Computed values

We ran r²SCAN on Ge$_{3}$Si in No. 115 (under uniaxial strain of -1% in the [001] direction) and found that its calculated band gap is 0.56 eV.

We ran LDA (VWN) on α-germanium monosulfide (remark: doubtful: it includes the strain energy of another functional's geometry) and found that its energy relative to the rock-salt phase is -17.77 meV per atom.

We ran GGA-PBE on Pt$_{8}$GeSi$_{3}$ in No. 10 ((001) in-plane biaxial strain of +0.5%) and found that its mean atomic volume is 16.2 Å³ per atom.

We ran GGA-PBE on CoFe$_{3}$B$_{4}$ in No. 6 ((010) in-plane biaxial strain of -2.4%) and found that its a is 3.875 Å, its unit cell dimension b is 3.051 Å, its lattice parameter c is 5.240 Å, its mass density is 7.229 g/cm^3, its average nearest-neighbour interatomic distance is 1.950 Å and its min. B–1NN distance is 1.824 Å.

When YAlN$_{2}$ in No. 123 is calculated with GGA-PBEsol, the hole effective mass (harmonic mean over directions) is 0.224 m_0, the G$_{VRH}$ is 139.9 GPa, the polycrystalline Young's modulus (Hill) is 335.6 GPa, the C$_{11}$ is 376.3 GPa and the C$_{12}$ is 76.30 GPa.

We ran GGA-PBEsol on Sc$_{2}$AlGa$_{3}$N$_{6}$ in No. 8 (at 6 GPa) and found that its calculated band gap is 1.72 eV.

We ran rSCAN on TiTa$_{3}$Co$_{8}$ in No. 156 (under uniaxial strain of +1.5% in the [0001] direction) and found that its DOS within ~0.4 eV of E$_{F}$ is 1.329 states/eV per atom.

We ran SevenNet-l3i5 (machine-learned potential) on Ruddlesden-Popper Sr$_{2}$MoO$_{4}$ ((100) in-plane biaxial strain of +0.8%) and found that its mean atomic volume is 15.2 Å³ per atom.

When In$_{2}$GaAs$_{3}$ in No. 156 ((0001) biaxial strain, ε$_{∥}$ = +4.5%, ε$_{⊥}$ = 0) is calculated with WC (remark: doubtful: the gap is so narrow that the bands may be crossed or inverted), the calculated lowest direct band-gap energy E$_{dir}$ is 0.101 eV.

When Ge$_{3}$As$_{4}$ in No. 220 ((001) in-plane biaxial strain of -0.8%) is calculated with r²SCAN, the mean atomic volume is 23.1 Å³ per atom.

We ran r²SCAN on CdZn$_{7}$S$_{8}$ in No. 156 and found that its total (electronic + ionic) dielectric constant is 8.7.

We ran GGA-PBE on calcium hexaboride in No. 221 (under uniaxial strain of -1.5% in the [001] direction) and found that its mean atomic volume is 10.0 Å³ per atom. When unstrained CaB6 (Pm-3m) is measured, the volume is 10.17 Å³/atom (diffraction).

When ZrNb4N5 in I4/mmm is calculated with r²SCAN, the calculated band gap is 0.00 eV.

We ran GGA-PBEsol on PbGeSi$_{14}$ in No. 111 ((100) in-plane biaxial strain of -2%) and found that its mean atomic volume is 20.6 Å³ per atom.

We ran GFN1-xTB (tight binding) on SiGe$_{7}$ in No. 215 ((110) biaxial strain, ε$_{∥}$ = +2%, ε$_{⊥}$ = 0) (remark: without LO-TO splitting) and found that its maximum zone-center phonon frequency (no LO-TO splitting) is 282 cm^-1.

We ran PET-OMat-S (machine-learned potential) on Ir$_{2}$Ni$_{2}$GeSi in No. 187 and found that its mean atomic volume is 12.8 Å³ per atom.